First-principles data

crystal, space group, method, formation energy [eV per atom], observed
disodium octaborate, "P2_1/c, no. 14", rVV10, -2.5, formation enthalpy -5902.8 kJ/mol (298 K)
filled skutterudite LaRu4P12, -, GGA-PBEsol, -0.8, -
triuranium silicide, "I4/mcm, no. 140", r2SCAN+D3, -0.3, "formation enthalpy -100 kJ/mol, or -0.27 eV/atom (fluorine bomb calorimetry)"
ThSi2-type barium digermanide, -, rVV10, -0.5, -